Simulation summary

Mn₂ZnGa (Fm-3m, cubic)
functional: r²SCAN+rVV10
calculated Eg: 0.00 eV

Li₂ZrO₃ (Cmmm, orthorhombic), (010) surface plane, 14.2 Å film
functional: HSE12s
calculated Eg: 5.53 eV
experiment: bulk Li2ZrO3 (C2/c): smallest direct gap = 5.5 eV (powder, UV-vis diffuse reflectance)

Sr2PtNiO6 (R-3), (11-20) surface, 5.6 Å film
functional: HSEsol
calculated Eg: 1.17 eV

PdNiPtSi2 (Pmc21)
functional: LDA
calculated Eg: 0.00 eV

Mo₂SSe₂Te (Cm, monoclinic), sheet, 1 layer
functional: HSE06+D3
calculated Eg: 1.92 eV

HfPdNiAl (P-6m2, hexagonal), (11-20) surface plane, 8.3 Å film
functional: HISS
calculated Eg: 0.00 eV

HfGeO₄ (P2₁2₁2, orthorhombic)
functional: HSE
calculated Eg: 5.05 eV

CoS₂ (Pa-3, cubic)
functional: r²SCAN
calculated Eg: 0.00 eV
experiment: band gap = 0 eV (a metal, no gap)

ZrCuGa (F-43m)
functional: r²SCAN+rVV10
calculated Eg: 0.00 eV

CaAl2Te4 (I422), (100) surface, 4.0 Å film
functional: sX-LDA
calculated Eg: 2.32 eV

Ge₄Sn₂STe₅ (Cm, monoclinic)
functional: HSE
remark: doubtful: the cells may differ in a second way, such as a distortion that only some of them made, so their differences needn't come from the stated change
calculated Eg: 0.46 eV

RhAl3S6 (R-3), (11-20) surface, 9.0 Å film
functional: HSE
calculated Eg: 1.49 eV

Ti6ZnSn (P4/mmm)
functional: GGA-PBEsol
calculated Eg: 0.00 eV

SbSeCl (P2₁/m, monoclinic), sheet, 2 layers
functional: HSE06+D3(BJ)
calculated Eg: 1.63 eV

BaGdO₃ (R-3c, rhombohedral)
functional: HSE12s
calculated Eg: 0.00 eV

ZrPdAg (P6₃/mmc, hexagonal)
functional: r²SCAN
calculated Eg: 0.00 eV

HfAgZn (P-62m, hexagonal)
functional: HSE12s
calculated Eg: 0.00 eV

BaCuSF (P4/nmm, tetragonal), (100) surface plane, 8.1 Å film
functional: GGA-PBEsol
calculated Eg: 1.73 eV
experiment: BaCuSF (P4/nmm): band gap = 3.2 eV (298 K, bulk, undoped)

PdAg₂ (I4/mmm, tetragonal), (001) surface plane, 11.8 Å film
functional: SCAN+rVV10
calculated Eg: 0.00 eV

Mg2C3 (C2/m), (010) surface, 11.6 Å film
functional: LDA
calculated Eg: 1.61 eV

V₉Cu (Cmmm, orthorhombic), (010) surface plane, 7.9 Å film
functional: HSE03
calculated Eg: 0.00 eV

CaPtGeSi₂ (I4mm, tetragonal), (100) surface plane, 6.4 Å film
functional: LDA
calculated Eg: 0.00 eV

Y₅SiSe₅ (C2/m, monoclinic)
functional: HISS
calculated Eg: 0.00 eV

Zr₃NbCu₂ (P4/mmm, tetragonal), (101) surface plane, 9.3 Å film
functional: HSE
calculated Eg: 0.00 eV